| Crystal | Symmetry | Functional | Result | measured |
|---|---|---|---|---|
| cubic Laves phase GdFe2 | - | DFT (PBEsol) | m_spin(Gd) 7.20 μB; m_spin(Fe) 1.77 μB | - |
| K3GdF6 | P21/c | vdW-DF-cx | m_spin(Gd) 6.78 μB | - |
| cubic B6 Gd1 | Pm-3m, No. 221 | BEEF-vdW | m_spin(Gd) 6.76 μB | ordered moment 6.9 μB (for Gd, by neutron diffraction) |
| tetragonal F4 Gd1 Li1 | I4_1/a, No. 88 | r²SCAN+D3 | m_spin(Gd) 6.87 μB | - |
| orthorhombic Ba2 Gd1 In1 Se5 | Cmc2_1, No. 36 | DFT (PBEsol) | m_spin(Gd) 6.88 μB | - |
| orthorhombic Ga1 Gd4 S9 Sb1 | Aea2, No. 41 | DFT (r2SCAN) | m_spin(Gd) 6.97 μB | - |
| orthorhombic Cs1 Gd1 Hg1 Se3 | Cmcm, No. 63 | rev-vdW-DF2 | m_spin(Gd) 6.88 μB | - |
| cubic Gd1 In3 | Pm-3m, No. 221 | rev-vdW-DF2 | m_spin(Gd) 7.00 μB | - |
| orthorhombic Gd1 S3 Sc1 | Pnma, No. 62 | r²SCAN+D3 | m_spin(Gd) 6.97 μB | - |
| hcp Gd | P63/mmc | RPBE | m_spin(Gd) 7.41 μB | ordered moment 6.44 μB (single crystal, for Gd, local 4f moment by spin density integration, below saturation at unstated measurement temperature, excludes conduction electron polarization, polarized neutron diffraction) |
| orthorhombic Ba1 Gd2 O5 Zn1 | Pnma, No. 62 | DFT (PBEsol) | m_spin(Gd) 6.78 μB | - |
| GdVO4 | I41/amd | DFT (PBE) | m_spin(Gd) 6.83 μB | - |